Calculations on Rb2Cs2OAt2 (I4/mmm) with r2SCAN yield a static dielectric constant of 6.9.
With r2SCAN, we obtain for GaAgSiSe4 (I-4) a static dielectric constant of 9.2.
Calculations on delafossite CuGaO2 (R-3m) (-0.8% uniaxial strain along [0001]) with r2SCAN yield a static dielectric constant of 9.7.
Calculations on Al2B3N5 (I-4m2) with r2SCAN+D4 yield a static dielectric constant of 9.2.
With PBEsol, we obtain for SnCdLi2S4 (I-42m) (under biaxial strain of -3% in the (001) plane) a static dielectric constant of 8.2.
Calculations on NaAsSe2 (R3m) with PBEsol yield a static dielectric constant of 59.0.
With SOGGA, we obtain for Al2TeSe4 (I4/m) (-2% uniaxial deformation along [110]) a static dielectric constant of 17.6.
With r2SCAN, we obtain for Tl3VSe3S (R3m) a static dielectric constant of 21.7.
With r2SCAN+D3(BJ)-ATM, we obtain for NbAlSr2O6 (Fm-3m) (+0.8% uniaxial deformation along [110]) a static dielectric constant of 25.5. When unstrained NbAlSr2O6 (Fm-3m) is measured, the static permittivity is 25 (ceramic, microwave frequency).
With PBEsol, we obtain for Zn4MgSe3Te2 (Cm) (remark: doubtful) a static dielectric constant of 10.3.
Calculations on CuAcOTe (P4/nmm) (under biaxial strain of -1% in the (001) plane) with PBEsol (remark: doubtful) yield a static dielectric constant of 17.6.
Calculations on Zn3Mg2S2Te3 (Imm2) with PBEsol (remark: doubtful) yield a static dielectric constant of 10.0.
With PBEsol, we obtain for B-V2O5 (C2/c) a static dielectric constant of 83.0. In the lab, V2O5 (Pmmn) shows a static permittivity of 14.
With PBEsol, we obtain for AgCu3Ba2O4 (C2/m) (+2% uniaxial deformation along [010]) a static dielectric constant of 17.8.
Calculations on Al3Ga2P4As (Imm2) (under biaxial strain of +2.4% in the (010) plane) with r2SCAN+D4 yield a static dielectric constant of 10.7.
Calculations on LaWN3 (Pmc21) (on the lattice of YWN3) with r2SCAN yield a static dielectric constant of 26.2.
With r2SCAN, we obtain for CsO (Cmce) (+2.25% uniaxial strain along [010], other dimensions held) a static dielectric constant of 9.0.
With r2SCAN, we obtain for Mg4Cd2TeSe5 (P1) (+2% uniaxial strain along [001]) a static dielectric constant of 7.9.
With SG4, we obtain for bromellite (BeO) (+2% strain along [1-100], no Poisson relaxation) a static dielectric constant of 7.3. Experimentally, unstrained BeO (P63mc) has a static permittivity of 7.35 (293 K, dielectric measurement at 2 MHz).
With PBEsol, we obtain for YInSc2N4 (P2/m) (remark: doubtful) a static dielectric constant of 52.4.
With PBEsol, we obtain for NaBaTeF (P4/nmm) a static dielectric constant of 11.3.
Calculations on ZrO2 (P42/nmc) ([100]–[001] shear strain: +4.5%) with r2SCAN+D3(BJ) yield a static dielectric constant of 42.1. In the lab, unstrained ZrO2 (tetragonal, P42/nmc) shows a static permittivity of 26 (ceramic, 298 K, at 100 kHz).
Calculations on CuSrH3 (Cmc21) (at 2.5 GPa) with PBEsol (remark: doubtful) yield a static dielectric constant of 12.2.
Calculations on In3AlS2Se4 (Cm) with PBEsol yield a static dielectric constant of 8.4.